Computed values

Calculations on K<sub>3</sub>TeF [Pm-3m, cubic] with PBEsol yield a maximum zone-centre phonon frequency ω<sub>max</sub> of the modelled cell of 216.6 cm-1.
Calculations on Be2ZnCdSe4 [Pm] with HSE06 (remark: doubtful: it includes the strain energy of another functional's geometry) yield an alloy formation enthalpy from the Pmn21 parent compounds BeZnSe<sub>2</sub> and BeCdSe<sub>2</sub> of 6.095 meV per atom.
Calculations on Al<sub>2</sub>CdTe<sub>4</sub> [P-42m, tetragonal] with GW (G0W0 from HSE06) yield a calculated band gap of 2.6 eV.
With SevenNet-0 (machine-learned potential), we obtain for In<sub>2</sub>Zn<sub>2</sub>CdO<sub>6</sub> [R3m, rhombohedral] a lowest optical-branch frequency at the BZ center (negative for an imaginary mode) of 41.95 cm-1.
With r2SCAN0, we obtain for orthorhombic perovskite InBiO<sub>3</sub> [Pna2<sub>1</sub>, orthorhombic] (under biaxial strain of +0.5% in the (010) plane) a calculated band gap of 5.3 eV.
Experiment gives VRbF3 (Pm-3m) a volume of 14.63 Å³/atom (diffraction). Calculations on cubic perovskite VRbF<sub>3</sub> with HSE06 yield a V/N of 15 Å^3/atom.
Calculations on MgCdGe4 [P2/m] with HSEsol+SOC yield a calculated band gap of 0.0 eV.
With PBEsol, we obtain for Na2BaSrBi2 [P-4m2] a bulk modulus B of 23 GPa.
Calculations on InAg<sub>5</sub> [P-62m, hexagonal] with SevenNet-0 (machine-learned potential) yield an isotropic shear modulus μ (Hill approximation) of 15.36 GPa, an E<sub>VRH</sub> of 43.49 GPa, an elastic stiffness constant C<sub>11</sub> of 107.2 GPa, an elastic stiffness constant C<sub>12</sub> of 76.65 GPa, an elastic stiffness constant C<sub>13</sub> of 72.80 GPa and an elastic stiffness constant C<sub>33</sub> of 112.9 GPa.
Calculations on A15 AuTa<sub>3</sub> (uniaxial [001] strain of -0.5%) with r²SCAN yield a DOS within ~0.2 eV of E<sub>F</sub> of 1.386 states/eV per atom, an energy relative to the unstrained structure of 0.496 meV per atom and an axial stress under uniaxial loading (tensile positive) of -1.805 GPa.
With rVV10, we obtain for Au<sub>2</sub>BrI [P-42<sub>1</sub>m, tetragonal] (at 0.5 GPa) a calculated band gap of 1.2 eV.
With HSE06, we obtain for full-Heusler Co<sub>2</sub>FeGe (uniaxial [110] strain of +1.2%) a lowest optical-branch frequency at the BZ center (negative for an imaginary mode) of 195.2 cm-1.